Within DFT-PBEsol, cubic perovskite SrTiO3 ((001) in-plane biaxial strain of +2.4%) (remark: without LO-TO splitting) is found to have a highest optical phonon frequency at Γ of 534 cm-1. When unstrained SrTiO3 (cubic perovskite, Pm-3m) is measured, the highest zone-centre phonon is 546 cm⁻¹ (earlier experimental reports). HfPtS2Se2 (P2/m, #10) was studied in PBE+D3(BJ) (remark: without LO-TO splitting), where its highest optical phonon frequency at Γ equals 320 cm-1. MgZn3O4 (Pmm2) (-3% biaxial strain in the (001) plane, other dimensions held) was studied in rigid-ion Morse (force field) (remark: without LO-TO splitting), where its highest optical phonon frequency at Γ equals 702 cm-1. SnGe7 (P-43m, #215) was studied in DFT-PBEsol (remark: without LO-TO splitting), where its highest optical phonon frequency at Γ equals 269 cm-1. Experiment gives Ge0.875Sn0.125 (alloy, diamond cubic, biaxially strained, Fd-3m) a highest zone-centre phonon of 291.1 cm⁻¹ (film, 300 K, Raman spectroscopy). Hg2ZnSTe2 (P3m1, #156) was studied in PET-OMat-S (machine-learned potential) (remark: without LO-TO splitting), where its highest optical phonon frequency at Γ equals 238 cm-1. HfNiSi (F-43m) (+2.25% uniaxial strain along [001], other dimensions held) was studied in DFT-PBEsol (remark: without LO-TO splitting), where its highest optical phonon frequency at Γ equals 305 cm-1. Within MACE-MPA-0 (machine-learned potential), BaSr2Zr3O9 (Cmmm, #65) (remark: without LO-TO splitting) is found to have a highest optical phonon frequency at Γ of 781 cm-1. Within AM05, wurtzite CuCl (P63mc) (remark: without LO-TO splitting) is found to have a highest optical phonon frequency at Γ of 263 cm-1. Experimentally, CuCl (F-43m) has a highest zone-centre phonon of 173 cm⁻¹ (single crystal, 80 K, Raman). TaNbN2 (P3m1, #156) was studied in PET-MAD-S 1.6 (machine-learned potential) (remark: without LO-TO splitting), where its highest optical phonon frequency at Γ equals 700 cm-1. Ca2SnTiO6 (P4/mmm) was studied in AM05 (remark: without LO-TO splitting), where its highest optical phonon frequency at Γ equals 806 cm-1. Within RPBE, Te (P3121, #152) (remark: without LO-TO splitting) is found to have a highest optical phonon frequency at Γ of 123 cm-1. Experiment gives it a highest zone-centre phonon of 141 cm⁻¹ (Raman at room temperature). NiAg (P-6m2, #187) was studied in PET-OMat-S (machine-learned potential) (remark: without LO-TO splitting), where its highest optical phonon frequency at Γ equals 228 cm-1. B2 NiAl (uniaxial [111] strain of +1%) was studied in EAM (force field) (remark: without LO-TO splitting), where its highest optical phonon frequency at Γ equals 324 cm-1. HfSSe (P2/m, #10) (uniaxial [001] strain of +1%) was studied in PET-OMat-S+D3(BJ) (machine-learned potential) (remark: without LO-TO splitting), where its highest optical phonon frequency at Γ equals 314 cm-1. Fe2CoNi (P4/mmm) (on the lattice of Fe2CoPd) was studied in DFT-PBEsol (remark: without LO-TO splitting), where its highest optical phonon frequency at Γ equals 254 cm-1. Within SevenNet-l3i5 (machine-learned potential), La2ZnTiO6 (Fm-3m, #225) (remark: without LO-TO splitting) is found to have a highest optical phonon frequency at Γ of 791 cm-1.